DFT results

| Formula | Symmetry | Case | measured | Functional | Remark | Computed band-gap energy [eV] |
|---|---|---|---|---|---|---|
| Nb₂B₃ | Cmcm | (001) face, 7.8 Å film | - | optPBE-vdW | - | 0.0 |
| YSc₂Al₆ | P6/mmm | (101̄0) face, 6.7 Å film | - | HSE | - | 0.0 |
| CoPtSe₄ | C2/m | sheet, 2 layers | - | rev-vdW-DF2 | - | 0.0 |
| Ga3NP2 | I-4m2 | - | - | HSE | - | 1.1 |
| MoPt₆Ni₅ | Immm | - | - | r²SCAN | - | 0.0 |
| La₂SbTe₃ | P4/nmm | (100) face, 8.8 Å film | - | sX-LDA | - | 0.4 |
| CuMoO₄ | Cmcm | (110) face, 9.6 Å film | - | HSE | - | 2.1 |
| In2SnTeO8 | Cmmm | - | - | HSE12s+SOC | - | 3.0 |
| NaH₃ZnO₃ | P4₂bc | (110) face, 7.6 Å film | - | r²SCAN | - | 3.7 |
| MgBe₂P₂ | P3̄m1 | (101̄1) face, 14.0 Å film | - | SOGGA | - | 0.8 |
| Mg₄NiCu₂ | R3̄m | (0001) face, 21.0 Å film | - | HSE | - | 0.0 |
| MnAl₅ | P6̄2m | (101̄0) face, 4.0 Å film | - | HSE12s | - | 0.0 |
| Cu₂ZnGeS₂Se₂ | Pmn2₁ | - | Cu2ZnGeS2Se2 (alloy, I-4): band gap = 1.69 eV (film, external quantum efficiency edge) | GGA-PBEsol | - | 0.2 |
| Cu₄PdO₈ | F4̄3m | - | - | PBEsol+SOC | doubtful | 0.0 |
| CsMgZn₃As₃ | Pmm2 | - | - | r²SCAN | - | 0.6 |
| Hf₂ZrIrAu₂Al₃ | Amm2 | (010) face, 17.5 Å film | - | r²SCAN | - | 0.0 |